Volume: theory against experiment

Dy(OH)2Cl (P21/m). Calculations give 11.5 Å³/atom with r²SCAN+rVV10 and 11.74 Å³/atom with rev-vdW-DF2. Measurements give 11.88 Å³/atom (140 K, diffraction).

MgGa (I41/a). Calculations give 18.94 Å³/atom with GGA-PBEsol, 18.97 Å³/atom with r²SCAN and 19.7 Å³/atom with GGA-PBE. Measurements give 19.16 Å³/atom (diffraction).

C3H5F5N2O2V2 (P21). Calculations give 10.22 Å³/atom with r²SCAN+rVV10. Experiment gives 10.64 Å³/atom (93 K, diffraction).

Pb(AsF6)F (P-1). Calculations give 13.2 Å³/atom with r²SCAN and 12.69 Å³/atom with r²SCAN+rVV10. Experiment gives 13.17 Å³/atom (diffraction).

C4H5F2NO2 (P21/c). Calculations give 8.867 Å³/atom with r²SCAN+D3(BJ), 8.9 Å³/atom with rVV10 and 9.354 Å³/atom with HSE06+D3(BJ). In the lab it is 9.49 Å³/atom (293 K, diffraction).

K2Ga2As3 (P21/c). Calculations give 26.17 Å³/atom with r²SCAN, 26.48 Å³/atom with HSE and 25.68 Å³/atom with GGA-PBEsol. In the lab it is 25.95 Å³/atom (diffraction).

orthorhombic Ruddlesden–Popper La4Ni3O10 (Cmce). Calculations give 12.18 Å³/atom with r²SCAN, 12.19 Å³/atom with HSE and 12.38 Å³/atom with GGA-PBE. Measurements give 12.16 Å³/atom (diffraction).

palladosilicide (Pd2Si). Calculations give 13.98 Å³/atom with HSE, 14.11 Å³/atom with r²SCAN and 14.43 Å³/atom with GGA-PBE. Experiment gives 13.94 Å³/atom (diffraction).